DFT results

| formula | symmetry | case | experimental value | method | result |
|---|---|---|---|---|---|
| Li7O2I3 | #139 | lattice parameters set to Li7O2Br3 values | - | DD-r2SCANH | calculated lowest direct band-gap energy E_dir 6.556 eV |
| rock-salt MgSe | - | uniaxially strained by -4.5% along [111] | unstrained MgSe (zinc blende, F-43m): band gap = 4.05 eV (300 K) | OFR2 | calculated lowest direct band-gap energy E_dir 2.865 eV |
| YAlO3 | Pnma | at 6 GPa | - | HSE06 hybrid DFT | calculated lowest direct band-gap energy E_dir 7.417 eV |
| CuSiAsO | #160 | - | - | MN12-SX | calculated lowest direct band-gap energy E_dir 1.641 eV |
| LaCdAsO | #129 | - | - | HSE06 hybrid DFT | calculated lowest direct band-gap energy E_dir 1.826 eV |
| InGa3P3As | #38 | uniaxially strained by -1% along [001] | - | HSE06 hybrid DFT | calculated lowest direct band-gap energy E_dir 1.763 eV; E_strain 0.607 meV per atom; applied uniaxial stress (σ > 0 for tension) -0.863 GPa |
| ZrW2O8 | #12 | - | ZrW2O8 (P213): band gap = 4.0 eV | vdW-DF3-opt2 | calculated lowest direct band-gap energy E_dir 3.447 eV |
| Cs3In2I5 | #12 | - | - | BLYP | calculated lowest direct band-gap energy E_dir 2.759 eV |
| AuMg2AlTe4 | #121 | at 1.5 GPa | - | DD-RSH-CAM | calculated lowest direct band-gap energy E_dir 2.521 eV |
| YSI | #166 | - | - | TM | calculated lowest direct band-gap energy E_dir 2.804 eV |
| As2Se3 | Pnma | - | As2Se3 (phase not stated): smallest direct gap = 2.0 eV (single crystal, 300 K, optical absorption) | MN15 | calculated lowest direct band-gap energy E_dir 2.380 eV |
| Ge2BiGaSe5 | #8 | - | - | evGW0@r2SCAN | calculated lowest direct band-gap energy E_dir 1.296 eV |
| LiLaNCl | #160 | - | - | HSE06 hybrid DFT | calculated lowest direct band-gap energy E_dir 3.462 eV |
| LiF | #139 | - | LiF (Fm-3m): band gap = 13.6 eV (direct, at zone centre) | vdW-DF2 | calculated lowest direct band-gap energy E_dir 6.803 eV |
| Ga2AlN3 | #156 | - | Ga2AlN3 (alloy, P63mc): band gap = 4.09 eV (film, photoluminescence peak) | DD-r2SCANH | calculated lowest direct band-gap energy E_dir 4.154 eV |
| ScGa2N3 | #44 | - | - | DSH | calculated lowest direct band-gap energy E_dir 4.187 eV |
| Sc2AlN3 | #59 | - | - | HSE06 hybrid DFT | calculated lowest direct band-gap energy E_dir 1.526 eV; harmonic mean of the directional hole effective masses 0.389 m₀ |
| CsHS | #11 | lattice parameters set to RbHS values | - | GGA-PBEsol | calculated lowest direct band-gap energy E_dir 3.051 eV |
| CdIn4As4Se | #160 | - | - | HISS | calculated lowest direct band-gap energy E_dir 0.684 eV |
| Pb4SSeTe2 | R3m | - | - | HSE06 hybrid DFT | calculated lowest direct band-gap energy E_dir 2.004 eV |
| MgAg2SnSe4 | #121 | under biaxial strain of +1% in the (100) plane | - | HSEsol | calculated lowest direct band-gap energy E_dir 0.948 eV; E_strain 0.645 meV per atom; average in-plane normal stress (+ tensile, − compressive) 0.392 GPa |
| phenacite-type Ge3N4 | - | under biaxial strain of -1% in the (10-10) plane | - | GW (G0W0 from r2SCAN) | calculated lowest direct band-gap energy E_dir 4.197 eV |
| ordered In0.2Ga0.8As | #82 | lattice parameters set to InGa4P5 values | In0.2Ga0.8As (alloy, F-43m): band gap = 1.13 eV (film, 300 K, direct, epitaxial single crystal on (100) GaAs, n = 1e17 to 1e18 cm-3, electroreflectance) | HSE06 hybrid DFT | calculated lowest direct band-gap energy E_dir 2.019 eV |
| NaZnP | #187 | - | - | HSE06 hybrid DFT | calculated lowest direct band-gap energy E_dir 1.685 eV |